| Compound | Space group | Case | Method | Remark | Result | measured |
|---|---|---|---|---|---|---|
| Zn2Cd2SeTe3 | R3m | - | PET-MAD-S 1.6 (machine-learned potential) | - | modulus of rigidity (Hill average) 18.04 GPa; VRH-averaged elastic modulus E 47.60 GPa; single-crystal elastic constant C11 71.85 GPa; single-crystal elastic constant C12 30.04 GPa; single-crystal elastic constant C13 27.83 GPa; single-crystal elastic constant C33 81.24 GPa | - |
| niobium(IV) carbide | P-6m2 | - | DFT (PBEsol) | - | θ_D from the mean sound velocity 551.6 K | NbC (Fm-3m): Debye temperature = 761 K (calorimetric, per gram-atom of alloy, low-temperature heat capacity) |
| cubic strontium titanium oxide | - | +0.5% biaxial strain in the (001) plane | r2SCANh | - | computed VBM–CBM gap 2.91 eV | unstrained SrTiO3 (cubic perovskite, Pm-3m): band gap = 3.1 eV |
| HfZr4C2N3 | R-3m | +1.2% uniaxial strain along [0001] | PET-OMat-S (machine-learned potential) | - | elastic strain energy 1.887 meV per atom; uniaxial stress (tension positive) 4.019 GPa | - |
| tridymite-type aluminum orthophosphate | P63mc | - | DFT (PBE) | doubtful | m_h* (harmonic average over directions) 1.750 m_0 | - |
| ZnSnAsSb | R3m | +2% uniaxial strain along [1-100], other dimensions held | DFT (PBEsol) | - | elastic strain energy 3.075 meV per atom; uniaxial stress (tension positive) 1.764 GPa | - |
| aluminium hydride | R-3c | - | DFT-LDA | - | lowest ω_opt(Γ) (< 0 if imaginary) 272.2 cm-1 | - |
| chalcopyrite ZnGeAs2 | I-42d | +1% uniaxial strain along [001] | DFT (PBE) | - | atomic volume 23.6 Å^3/atom | unstrained ZnGeAs2 (I-42d): volume = 22.40 Å³/atom (diffraction) |